Simulation summary

formula & symmetry & case & functional & remark & result & experimental value \\
\hline
LiPbAlBi2 & Pmmm, #47 & +3.6% biaxial strain in the (001) plane, other dimensions held & LDA & - & nearest-neighbor distance averaged over all atoms 2.929 angstrom; minimum distance from Pb to its nearest neighbors 3.004 angstrom; maximum first-shell bond length around lead 3.556 angstrom & - \\
Hf3WC4 & Pm-3m, #221 & - & MACE-MPA-0 (machine-learned potential) & - & ΔE_f -0.7 eV/atom & - \\
ordered W0.5Mo0.5SSe & P-6m2, #187 & +1.5% biaxial strain in the (0001) plane & PBE+D3(BJ) & without LO-TO splitting & maximum zone-center phonon frequency (no LO-TO splitting) 448 1/cm & - \\
Nb4V2Si5 & Ibam, #72 & - & GGA-PBE & - & maximum site-projected spin moment 0.000 μB & - \\
MgHfSi2O7 & C2, #5 & -1.2% biaxial strain in the (010) plane & r2SCAN+D3(BJ)-ATM & - & V/N 11 Å³/atom & - \\
Ta5SiC6 & P31m, #157 & - & LDA & - & calculated bandgap energy 0.0 eV & - \\
ordered InP0.25Sb0.75 & P-4m2, #115 & on the lattice of In4AsSb3 & GGA-PBEsol & - & lowest ω_opt(Γ) (< 0 if imaginary) 37.89 1/cm & - \\
GaSBr & Pmmn, #59 & -1.2% uniaxial strain along [010] & PBE+D3(BJ) & - & cell parameter a 3.548 angstrom; unit-cell edge length b 4.992 angstrom; unit-cell parameter c 7.740 angstrom; mass per unit volume 4.401 g cm⁻³; nearest-neighbor distance averaged over all atoms 2.461 angstrom; minimum distance from S to its nearest neighbors 2.414 angstrom & - \\
Sn2PbSi5 & P-42m, #111 & - & SevenNet-0 (machine-learned potential) & - & bulk modulus B 57 GPa & - \\
rhombohedral GeSe & R3m & - & r²SCAN & - & lowest ω_opt(Γ) (< 0 if imaginary) 120.9 1/cm & - \\
matlockite PbFCl & - & - & PET-OMat-S (machine-learned potential) & - & lowest ω_opt(Γ) (< 0 if imaginary) 36.45 1/cm & - \\
TaSe2 & Pa-3 & - & GGA-PBEsol & - & calculated bandgap energy 0.0 eV & TaSe2 (P63/mmc): band gap 0 eV (a metal, no gap) \\
SiO2 & Fddd, #70 & +1% uniaxial strain along [100], other dimensions held & GGA-PBEsol & - & nearest-neighbor distance averaged over all atoms 1.619 angstrom; minimum distance from O to its nearest neighbors 1.614 angstrom; maximum first-shell bond length around oxygen 1.630 angstrom & - \\
MoSe2 & - & freestanding sheet, +0.5% biaxial strain in its plane & HSE06@PBE & - & valence band maximum below the vacuum level 5.4 eV & - \\
B2 TiRu & - & +1.6% biaxial strain in the (110) plane & GGA-PBEsol & - & DOS near E_F (about ±0.2 eV) 0.269 states/eV per atom; ⟨v_F⟩ 6.467 10⁵ m/s; strain energy per atom 8.129 meV per atom; half-trace of the in-plane stress tensor (compression negative) 5.644 GPa & - \\
2H-Ag & - & - & LDA & - & V/N 16 Å³/atom & volume 17.81 Å³/atom (diffraction) \\
CoPd3Fe2 & Amm2, #38 & - & EAM (force field) & without LO-TO splitting & maximum zone-center phonon frequency (no LO-TO splitting) 238 1/cm & - \\
ordered Al0.5In0.5 & P4/mmm, #123 & +4.5% uniaxial strain along [001], other dimensions held & PET-OMat-S (machine-learned potential) & doubtful: it relaxed to a cell whose proportions differ from the given one's by over 8% & strain energy per atom 6.625 meV per atom; applied uniaxial stress (σ > 0 for tension) 2.033 GPa & - \\
B2 CuTi & Pm-3m & - & GGA-PBEsol & - & mass per unit volume 6.613 g cm⁻³; nearest-neighbor distance averaged over all atoms 2.629 angstrom; cell parameter a 3.036 angstrom; average nearest-neighbor distance at the 8-coordinate Ti site 2.629 angstrom & CuTi (amorphous): density 6.25 g/cm³ \\
CdS & P3_121, #152 & - & PET-OMAD-S (machine-learned potential) & - & ΔE_f -0.5 eV/atom & CdS (ZnS type): formation enthalpy -162 kJ/mol \\
CdIn2GeO6 & P-6m2, #187 & - & GGA-PBEsol & - & V/N 13 Å³/atom & - \\
ordered Ba0.5Sr0.5ZrO3 & Amm2, #38 & - & PBE0@PBE & - & calculated bandgap energy 5.9 eV & - \\
MgCaO2 & P3m1, #156 & - & vdW-DF2 & - & calculated bandgap energy 2.7 eV & - \\
ordered NaI0.5Br0.5 & P4/mmm, #123 & - & revPBE & - & calculated bandgap energy 4.1 eV & - \\
ordered Ge0.375Si0.625 & Amm2, #38 & -2.4% uniaxial strain along [010] & LDA & - & strain energy per atom 6.012 meV per atom; applied uniaxial stress (σ > 0 for tension) -3.887 GPa & - \\
LaLuO3 & P3m1, #156 & -0.8% biaxial strain in the (0001) plane & GW (G₀W₀@PBE) & doubtful: the result may have an error that comes from the set-up or the analysis & calculated minimum direct band gap 5.155 eV & unstrained LaLuO3 (perovskite, Pnma): optical gap 5.6 eV \\
Mn3NiV8O16 & Cm & - & PBE+U & - & cell parameter a 10.64 angstrom; unit-cell edge length b 6.091 angstrom; unit-cell parameter c 10.61 angstrom; conventional unit cell angle β 109.7 ° & - \\
Cd2SnGeO6 & R3 & +2.4% biaxial strain in the (0001) plane & GGA-PBE & doubtful & directionally averaged hole effective mass (harmonic mean) 3.036 m₀; strain energy per atom 13.08 meV per atom & - \\
La2O2Te & I4/mmm & +1% biaxial strain in the (001) plane & GGA-PBE & - & calculated minimum direct band gap 2.205 eV & - \\
AlBN2 & P3m1 & - & LDA & - & directionally averaged hole effective mass (harmonic mean) 0.885 m₀ & - \\
ordered ZnS0.75Te0.25 & Cm, #8 & -3% biaxial strain in the (001) plane, other dimensions held & GGA-PBEsol & - & strain energy per atom 21.06 meV per atom; half-trace of the in-plane stress tensor (compression negative) -5.376 GPa & - \\
ordered K0.5Na0.5TaO3 & P4/mmm, #123 & -1.2% biaxial strain in the (110) plane & GGA-PBE & - & strain perpendicular to the (110) plane 0.834 % & - \\